First-principles data

B2NAs (Pmn21, no. 31)
functional: GFN1-xTB (tight binding)
Γ-point frequency of the computational cell's topmost phonon branch: 932.9 1/cm

RuAl2 (Fddd)
functional: PBEsol
lattice parameter along the a axis: 4.702 Å
b-axis lattice constant: 7.976 Å
unit cell dimension c: 8.771 Å
calculated density: 6.261 g/cm³
average nearest-neighbour interatomic distance: 2.566 Å
minimum first-shell distance around Ru: 2.566 Å
lab value: a = 4.715 Å (on the paper's own axes), density 6.206 g/cm³ (X-ray)